Stillinger-Weber (force field) predicts that 4H-ZnS (P63mc) (-1.2% uniaxial strain along [11-20]) has a V/N of 19.7 Å³/atom. Experiment gives unstrained ZnS (4-layer polytype, P63mc) a volume of 19.81 Å³/atom (diffraction).
HSE06+D3(BJ) gives S2Ta3 (I4/mmm, no. 139) a V/N of 15.3 Å³/atom. When S2Ta3 (Aem2) is measured, the volume is 18.05 Å³/atom (diffraction).
HISS gives Rb2PdF3Cl (Amm2) a V/N of 23.1 Å³/atom.
DFT (PBEsol) predicts that Ni3S (Cmcm, no. 63) (+1.5% biaxial strain in the (001) plane) has a V/N of 11.2 Å³/atom.
SG4 predicts that Bi4GeMg2Si (I-4, no. 82) has a V/N of 33.2 Å³/atom.
PET-OMat-S (machine-learned potential) gives Sr4SnTe5 (I4/mmm) a V/N of 37.1 Å³/atom.
HSE06 hybrid DFT gives CuGe2La2Ni (P-6m2, no. 187) a V/N of 21.8 Å³/atom.
DFT-LDA gives CSc2Sn2Y2 (I4/mmm, no. 139) a V/N of 21.6 Å³/atom.
PET-OMAD-S (machine-learned potential) gives Hf2S3Ti (P-62c, no. 190) a V/N of 16.0 Å³/atom.
PET-MAD-S 1.6 (machine-learned potential) gives Ru2AlP (P4/mmm) a V/N of 12.7 Å³/atom.
r2SCAN meta-GGA gives AlCo2Zr (I4/mmm, no. 139) a V/N of 13.8 Å³/atom.
HSE06 hybrid DFT gives F6RuSb (R-3, no. 148) (remark: doubtful: it relaxed to a cell whose proportions differ from the given one's by over 8%) a V/N of 16.7 Å³/atom.
HSE06 hybrid DFT gives Ag3CrTe4 (P-43m, no. 215) a V/N of 34.8 Å³/atom.
BLYP gives AgLiMg2 (Fm-3m, no. 225) a V/N of 19.0 Å³/atom.
r2SCAN meta-GGA predicts that HfMgSc2 (P4/mmm, no. 123) has a V/N of 23.4 Å³/atom.
HISS+SOC predicts that Ag2I4Zn (I-4, no. 82) has a V/N of 36.4 Å³/atom.